First-principles data

Q: What does HSE06@PBE give for a sheet of Sn2SSe (Amm2) (2 layers) (remark: doubtful)?
A: The calculated smallest direct gap is 1.279 eV.

Q: What does PBEsol give for the (100) surface of CoFe (#65) (d_slab = 6.9 Å)?
A: The density of states within about 0.2 eV of the Fermi level is 1.058 states/eV per atom, the spin polarisation near the Fermi level is -78.24 % and the largest spin moment on one atom is 2.932 μB.

Task: estimate the PBEsol result for Ag₂CuIn (#156).
Answer: lattice constant a 2.948 Å, lattice constant c 8.981 Å, density 9.680 g/cm³, mean distance to the nearest neighbour 2.739 Å and shortest distance between two atoms 2.664 Å

Q: What does PBEsol+D3(BJ) give for a neutral In monovacancy (4-fold site) in CuIn₅O₈ (#216) (28-atom host supercell) (remark: doubtful)?
A: The density of states within about 0.4 eV of the Fermi level is 0.514 states/eV per atom.

Task: estimate the LAK result for the (10-10) surface of wurtzite ZnS (P63mc) (16.7 Å film) (remark: doubtful: it includes the strain energy of another functional's geometry).
Answer: surface energy 0.54 J/m2

Q: What does PBEsol give for a sheet of AlB2N3?
A: The electron affinity is 1.63 eV.

Q: What does PBEsol give for Na3AlP2 (Ibam)?
A: The calculated band gap is 1.39 eV.

Task: estimate the B3LYP result for the (110) surface of MgZn4O5 (I4/mmm) (6.4 Å film).
Answer: calculated band gap 2.99 eV
In the lab, Mg0.2Zn0.8O (wurtzite, P63mc) shows a band gap of 3.58 eV (film, 300 K, UV-Vis transmittance and reflectance).

Q: What does PBEsol give for Hf replacing Ti in tetragonal lead titanate (#99) (1-in-6 replacement)?
A: The lattice constant a is 3.920 Å, the mean distance from the doped site to its 5 nearest neighbours is 2.034 Å and the change in volume per atom is 1.451 %.

Task: estimate the PBEsol result for wurtzite magnesium sulfide.
Answer: volume 22.5 Å³/atom
In experiments on MgS (Fm-3m), the volume is 17.61 Å³/atom (diffraction).

Task: estimate the HSE06@PBE result for the (001) surface of CsBaI3 (Pnma) (10.1 Å film).
Answer: ionization energy 6.18 eV

Task: estimate the PBEsol result for a neutral O interstitial in Fe₂TeSO₈F₂ (#5) (28-atom host supercell).
Answer: largest shift of a host atom 1.112 Å

Q: What does PBEsol give for hexagonal sodium antimonide?
A: The lattice constant a is 5.308 Å and the lattice constant c is 9.437 Å.
Experiment gives it a = 5.36, c = 9.5 Å (α, hexagonal).

Task: estimate the LAK result for a (11-20) film of RbSrCO₃F (around 8 angstroms thick, outermost oxygen swapped out for sulfur).
Answer: electron affinity 2.08 eV

Q: What does optB86b-vdW give for a sheet of boron phosphide (#187) (2L) (remark: doubtful)?
A: The electron affinity is 4.55 eV.

Q: What does RPBE+D3 give for a neutral Se monovacancy (next to 2 Bi and 4 Sb) in Bi₂Sb₂Se₃Te₃ (#1) (30-atom host supercell)?
A: The calculated widest gap near the Fermi level is 0.368 eV and the calculated gap between filled and empty levels is 0.368 eV.

Task: estimate the MACE-MPA-0 (machine-learned potential) result for the (010) surface of zirconium titanate (#7) (d_slab = 10.0 Å).
Answer: surface energy 1.22 J/m2

Q: What does PBE give for InCu₃O₂ (#166)?
A: The density of states within about 0.2 eV of the Fermi level is 0.050 states/eV per atom.

Task: estimate the CHGNet 0.3.0 (machine-learned potential) result for Al₆InGeP₆As₂ (#1) (distant dopant pair).
Answer: interaction energy of the pair (negative for attraction) 0.004 eV

Q: What does PET-OMat-S (machine-learned potential) give for the (11-20) surface of Sn3SeTe2 (P-3m1) (4.4 Å film)?
A: The surface energy is 0.14 J/m2.

Task: estimate the PBEsol result for LiSbSeS (#9).
Answer: mean distance from S to its 6 nearest neighbours 2.749 Å and mean distance from Se to its 6 nearest neighbours 2.807 Å

Task: estimate the SevenNet-l3i5 (machine-learned potential) result for a neutral Te vacancy in Cd3S2Te (P3m1) (under -3% of biaxial strain in the (0001) plane (on the ordered crystal's own axes), 24-atom cell, from the pure elements).
Answer: defect formation energy 0.67 eV

Task: estimate the HSE06@PBE result for the (100) surface of orthorhombic magnesium germanium nitride (d_slab = 13.9 Å).
Answer: calculated smallest direct gap 2.582 eV
In experiments on MgGeN2 (Pna21), the band gap is 4.28 eV (film, optical transmittance).

Task: estimate the LDA result for the (100) surface of barium metatantalate (#55) (d_slab = 6.1 Å).
Answer: ionization energy 5.98 eV